formula & space group & functional & volume [Å³ per atom] & experiment \\
\hline
Bi2Sb2SeTe5 & C2/m & SevenNet-0+D3(BJ) (machine-learned potential) & 31.7 & - \\
ScCd3 & No. 194 & GGA-PBEsol & 20.5 & volume 21.05 Å³/atom (diffraction) \\
beta-Sn & - & PET-MAD-S 1.6 (machine-learned potential) & 27.6 & volume 27.05 Å³/atom (diffraction) \\
K3Na2Cl5 & Immm & PET-OMat-S+D3(BJ) (machine-learned potential) & 27.1 & - \\
ScVSi2S2 & P4mm & GGA-PBEsol & 14.9 & - \\
Ge2Se3S & C2 & GGA-PBEsol & 26.0 & - \\
Hf4Ti3IrSi8 & Pm & PET-OMat-S (machine-learned potential) & 15.9 & - \\
Al5In3P2As2Sb4 & No. 8 & PBE+D3 & 27.6 & - \\
HfPdSi & No. 62 & GGA-PBE & 16.3 & volume 16.05 Å³/atom (diffraction) \\
ZnCdS2 & No. 115 & PET-OMat-S (machine-learned potential) & 23.0 & - \\
CdBiS2Cl & No. 62 & MACE-MPA-0+D3(BJ) (machine-learned potential) & 23.5 & volume 23.76 Å³/atom (293 K, diffraction) \\
Al2TeSe & No. 160 & PBE+D3(BJ) & 27.4 & - \\
In2Al2As3Sb & No. 6 & PET-MAD-S 1.6 (machine-learned potential) & 27.0 & - \\
CuPt-type InGaAs2 & - & PET-OMat-S+D3(BJ) (machine-learned potential) & 25.8 & - \\
Hg3Zn2Te5 & No. 44 & r²SCAN & 32.6 & - \\
MgZnO2 & No. 123 & CHGNet 0.3.0 (machine-learned potential) & 9.9 & - \\